Simulation summary

Formula, Symmetry, Case, Method, Result, measured
CaRh3Ga2, P6/mmm, -, DFT-r2SCAN, bulk modulus B 141 GPa, -
ZrCo₂Si₂, P4/nmm, -, DFT-r2SCAN, rms electron velocity at the Fermi level 3.59 10⁵ m/s; plasma frequency along the a axis 4.01 eV; plasma frequency along the b axis 4.01 eV; plasma frequency along the c axis 2.53 eV, -
Ba2Gd5Sb3Te4, I4/mmm, -, DFT-r2SCAN, site magnetic moment (max.) 7.10 μ_B; spontaneous magnetization 0.00 T; absolute spin polarisation at the Fermi level 0.00 %; min(E_non-FM) − EFM -18 meV per magnetic atom, -
Si₅O(AsO₄)₆, R3̄, -, r2SCAN+rVV10, "m*_DOS,e 0.54 m0; hole density-of-states effective mass 6.93 m0; smallest vertical gap to the next band up among states near the conduction band edge 1.28 eV; electron effective mass in the lightest direction 0.54 m0; electron effective mass in the heaviest direction 0.56 m0; absolute CBM offset between spin channels 0.00 eV", -
Ca₃Ge₄S₇, R3, carriers: holes, "HSE06 with spin-orbit coupling where it matters, averaged at 300 K, over all directions", average hole effective mass (HSE06) 0.88 m0, -
AlRhO₃, R3c, -, DFT-HSE06, magnetic moment 0.0 Bohr magnetons per atom, -
rutile VO₂, P4₂/mnm, -, DFT-r2SCAN, bulk modulus B 242 GPa, "VO2 (monoclinic M1, P21/c): bulk modulus = 213 GPa (300 K, high-pressure powder XRD)"
KTiO(OH)₃, R3, -, DFT-HSE06, average volume per atom 14 Å³ per atom, -
Nb₃S₂, I4/mmm, -, r2SCAN+D4, crystal density 6.49 g/cm3; decomposition energy (negative if stable) 70 meV per atom; density of states at the Fermi energy 0.37 per eV per atom, -
Ta₃Sn, Pm3̄n, -, DFT-r2SCAN, magnetic moment 0.0 Bohr magnetons per atom, -
Pb7Hf3O20, P2/c, -, DFT-r2SCAN, average volume per atom 13 Å³ per atom, -
Zr₃Ru₂OsB₃, P2/m, (100)-oriented surface, DFT-r2SCAN, surface energy 3.0 J/m^2, -
Sc3InN2, P63/mmc, (0001) surface, DFT-r2SCAN, surface energy 1.7 J/m^2, -
ordered InPSe₁.₅S₂.₅, P2₁, -, HSE06+D3, calculated bandgap energy 2.9 eV, -
InAl₂AsP₂, Cmc2₁, -, r2SCAN+rVV10, average volume per atom 23 Å³ per atom, -
Ba₄Fe₃Ti(SO₄)₈, P1̄, -, r2SCAN+U, bandgap calculated with spin–orbit coupling (SOC) 1.44 eV, -
MnSiO₃, C2/c, -, DFT-HSE06, E_f -2.6 eV per atom, "MnSiO3 (rhodonite, P-1): formation enthalpy = -1319.3 kJ/mol (298.15 K)"
K₂Li₂CuGaSe₄, Ibam, -, DFT-HSE06, calculated bandgap energy 2.6 eV, -
ordered Ba₀.₅Ca₀.₅Au₂O₄, I4̄, -, DFT-HSE06, average volume per atom 14 Å³ per atom, -
LaMgAgAs2, P3m1, -, r2SCAN+rVV10, E_f -1.0 eV per atom, -
CmBO₃, R3̄c, -, DFT-r2SCAN, E_f -3.1 eV per atom, -
Ti₅N₄, I4/m, -, "a learned potential, Reuss's bound at 300 K, on a structure that the potential relaxed and DFT didn't", Reuss bulk modulus at room temperature from a machine-learning interatomic potential 237.4 GPa, -
Mn4CoPb2, I4/mcm, -, DFT-r2SCAN, crystal density 8.71 g/cm3; decomposition energy (negative if stable) 151 meV per atom; cohesive energy (E_coh) 3.27 eV per atom; density of states at the Fermi energy 0.57 per eV per atom, -
NaHg11Zn5RuO18, P1, -, DFT-HSE06, calculated direct band gap 1.87 eV, -
Ti₃N₂, Fddd, -, DFT-r2SCAN, magnetic moment 0.0 Bohr magnetons per atom, -
KY₄In₂N₃, R3̄m, -, DFT-PBEsol, magnetic moment 0.0 Bohr magnetons per atom, -
MgRhCuCdSb₂, Cc, (111̄)-oriented surface, r2SCAN+rVV10, surface energy 1.0 J/m^2, -
Ba3Sb2Te6, R-3c, -, DFT-r2SCAN, magnetic moment 0.0 Bohr magnetons per atom, -
pyrite-type RhSe₂, Pa3̄, -, r2SCAN+rVV10, bulk modulus B 130 GPa, -
PtGe3O8, C2/m, -, DFT-r2SCAN, crystal density 7.71 g/cm3; decomposition energy (negative if stable) 7 meV per atom; cohesive energy (E_coh) 4.85 eV per atom, -
KAgO, I4/mmm, -, DFT-HSE06, average volume per atom 23 Å³ per atom, volume = 22.40 Å³/atom (diffraction)
Sr₃CaTa₂O₉, P2₁/c, -, DFT-r2SCAN, bulk modulus B 140 GPa, -